formula  space group  case  method  mean atomic volume [Å³ per atom]  experiment
Zn₂HgCdS₄  P3m1  (0001) plane strained biaxially by +3%  PBEsol+D3(BJ)  22.6  -
Ag3VO4  C2/c  -1.5% biaxial strain in the (001) plane  r2SCAN  14.3  unstrained Ag3VO4 (C2/c): volume 14.58 Å³/atom (100 K, diffraction)
CuTlAl  Fmmm  -  PBEsol  19.1  -
PbAs₂CSe₅  P3m1  -  LDA  20.5  -
ordered ScSe₀.₇₅S₀.₂₅  Pm3̄m  -  r2SCAN  19.7  -
KTaSe3  Pm-3m  -  PBE  26.8  -
HfSiO₄  Cmmm  5 GPa  PET-OMAD-S+D3(BJ) (machine-learned potential)  9.8  HfSiO4 (I41/amd) at ambient pressure: volume 10.73 Å³/atom (diffraction)
FeCo  Cmmm  4 GPa  PBEsol  10.7  FeCo (Pm-3m) at ambient pressure: volume 11.66 Å³/atom (diffraction)
YGaAlN3  Cm  -  PBE  13.1  -
ordered In₀.₂₅Al₀.₇₅Sb  Amm2  ε_[001] = -1%, uniaxial  PBE  31.6  -
InF₃  P321  -  PET-MAD-S 1.6 (machine-learned potential)  17.6  InF3 (R-3c): volume 15.19 Å³/atom (diffraction)
cubic double perovskite Sr₂MgTeO₆  -  -  PBEsol  12.4  -